Calculated properties

PET-MAD-S 1.6 (machine-learned potential) run on orthorhombic MgBeZn3Se5 (space group Imm2) finished: bulk modulus B = 60 GPa
TM run on trigonal Ca2YS3 (space group P-3m1) finished: density of states within about 0.2 eV of the Fermi energy = 0.221 states/eV per atom
DFT-HSE06 run on monoclinic Pb2ZnHgTe4 (space group P2/m) finished: computed band gap = 0.0 eV
DFT-r2SCAN run on gamma-MgH2 (space group Pbcn), +0.8% uniaxial strain along [010] finished: hole effective mass mh* harmonically averaged over directions = 1.207 mₑ, elastic strain energy = 0.119 meV/atom, stress along the uniaxial loading direction (positive for tension) = 0.635 GPa
DFT-HSE06 run on HfZrTi2O8 (space group Cm), -0.8% biaxial strain in the (001) plane finished: computed band gap = 4.3 eV
DFT-r2SCAN run on monoclinic NiAl2Se4 (space group C2/m) (remark: not the ground state; doubtful) finished: density of states within about 0.2 eV of the Fermi energy = 0.472 states/eV per atom
DFT-HSE06 run on CaMnAlIn2 (space group P4/mmm) (remark: not the ground state; doubtful) finished: computed band gap = 0.0 eV
DFT-HSE06 run on rhombohedral CaSnC2O6 (space group R-3), (0001)-plane biaxial strain: +1.5% finished: lattice constant a = 5.186 Å, unit-cell edge length c = 17.32 Å, theoretical density = 3.443 g/cm³, average nearest-neighbor distance = 1.522 Å, shortest center-to-vertex distance in the O coordination polyhedron = 1.287 Å, distance from oxygen to the furthest atom in its first coordination sphere = 1.287 Å
MACE-MPA-0 (machine-learned potential) run on Ta5Ag3 (space group C2/m), +0.8% biaxial strain in the (010) plane finished: V/N = 18 Å3/atom
rev-vdW-DF2 run on ZrPo (space group P63/mmc) (remark: doubtful: the average over energy may be far from the value at the Fermi level itself, and can even change the other way) finished: density of states within about 0.2 eV of the Fermi energy = 0.529 states/eV per atom
DFT (LDA) run on tetragonal HfTiMoPd (space group P4mm) (remark: doubtful: it includes the strain energy of another functional's geometry) finished: formation energy from the elements = -0.4 eV atom⁻¹
DFT-r2SCAN run on rhombohedral NbMoN2 (space group R-3m), under an applied pressure of 12 GPa finished: computed band gap = 0.0 eV
DFT-HSE06 run on monoclinic Ca2RuSbO6 (space group C2/m), cell parameters taken from Ca2RuBiO6 finished: magnetic moment = 0.1 μB/atom
DFT-PBEsol run on tetragonal Mg3TiRh4 (space group P4/mmm), uniaxially strained by +3.6% along [001], zero transverse strain finished: density of states within about 0.2 eV of the Fermi energy = 0.399 states/eV per atom, stress along the uniaxial loading direction (positive for tension) = 6.791 GPa
HSE06+BSE run on monoclinic YLuC3N6 (space group Cm), cell parameters taken from YScC3N6 (remark: doubtful) finished: binding energy of the lowest zero-momentum exciton = 0.779 eV, photon energy of the first optically allowed exciton resonance = 3.086 eV
DFT-r2SCAN run on Co2Se3 (space group P21/m), +1% uniaxial strain along [001], other dimensions held finished: average nearest-neighbor distance = 2.351 Å, shortest center-to-vertex distance in the Co coordination polyhedron = 2.328 Å, distance from cobalt to the furthest atom in its first coordination sphere = 2.812 Å
DFT-PBEsol run on monoclinic In4GaAlAs6 (space group Cm), (001)-plane biaxial strain: +1.6% finished: elastic strain energy = 4.762 meV/atom, mean biaxial stress (tension positive) = 1.837 GPa
mBEEF run on cubic TaCoSi (space group F-43m) finished: computed band gap = 1.4 eV
MEAM (force field) run on rhombohedral Pt4Cu3 (space group R3) finished: elastic stiffness constant C44 = 42.08 GPa, Poisson's ratio νH in the Hill approximation = 0.392, polycrystalline P-wave velocity = 4.007 km s⁻¹, vt (polycrystal) = 1.691 km s⁻¹, Debye temperature from elastic constants = 236.9 K
DFT-r2SCAN run on tetragonal Ag12CuIn3 (space group P4/mmm), uniaxial strain ε = +2.4% along [110] finished: density of states within about 0.4 eV of the Fermi energy = 0.278 states/eV per atom, stress along the uniaxial loading direction (positive for tension) = 1.587 GPa
DFT (LDA) run on rhombohedral GeTe, under +1.5% shear between [1-100] and [11-20] finished: computed minimum vertical band gap = 0.730 eV
DFT-PBEsol run on tetragonal Ti5TaSb2 (space group P-4m2), uniaxial strain ε = -2% along [001] (remark: doubtful: the average over energy may be far from the value at the Fermi level itself, and can even change the other way) finished: density of states within about 0.2 eV of the Fermi energy = 1.540 states/eV per atom
DD-r²SCANH run on monoclinic Mg8TiSi3O16 (space group Pm) finished: absorption edge at α = 10 μm⁻¹ = 8.648 eV, reflectance at 589 nm = 5.216 %, refractive index n (λ = 589 nm) = 1.592, imaginary refractive index (589 nm) = 0.000, refractive index n (λ = 193 nm) = 1.712, imaginary refractive index (193 nm) = 0.000
PET-MAD-S 1.6 (machine-learned potential) run on tetragonal Ta2P (space group I4/mcm) (remark: without LO-TO splitting) finished: highest phonon wavenumber at q = 0 (without LO–TO splitting) = 387 1/cm
PET-OMat-S (machine-learned potential) run on tetragonal Li3NbO4 (space group I-42m) finished: lowest optical phonon frequency at Γ (imaginary shown as negative) = 245.3 1/cm
PET-OMat-S (machine-learned potential) run on BaCuZn2 (space group Cmcm), +1.5% uniaxial strain along [100] finished: V/N = 23 Å3/atom
r²SCAN+D3(BJ) run on monoclinic C8H6S2 (space group P21/c), uniaxial strain ε = -1.5% along [001] finished: V/N = 11 Å3/atom [experiment: unstrained C8H6S2 (P21/c): volume 11.00 Å³/atom (100 K, diffraction)]
DFT-r2SCAN run on tetragonal ordered CdS0.4Se0.6 (space group I4/mmm) finished: theoretical density = 6.501 g/cm³, average nearest-neighbor distance = 2.736 Å, lattice constant a = 3.970 Å, unit-cell edge length c = 27.98 Å, average of the 6 shortest interatomic distances from the Cd site = 2.804 Å
DFT-PBEsol run on tetragonal NbW4Mo5 (space group P4/mmm), uniaxial strain ε = +1% along [001] (remark: doubtful) finished: density of states within about 0.2 eV of the Fermi energy = 0.610 states/eV per atom
DFT-PBEsol run on tetragonal Ca2Ni4AgSn3 (space group P-4m2) finished: formation energy from the elements = -0.3 eV atom⁻¹
DFT-PBEsol run on monoclinic Mn6Fe3Co2Ni (space group Cm), Cm chemical order, 67% hetero-pairs finished: density of states within about 0.4 eV of the Fermi energy = 1.323 states/eV per atom
DFT-r2SCAN run on triclinic ordered Hf0.25Zr0.75O2 (space group P1), (001)-plane biaxial strain: +0.75% finished: hole effective mass mh* harmonically averaged over directions = 1.846 mₑ, elastic strain energy = 1.585 meV/atom, mean biaxial stress (tension positive) = 3.328 GPa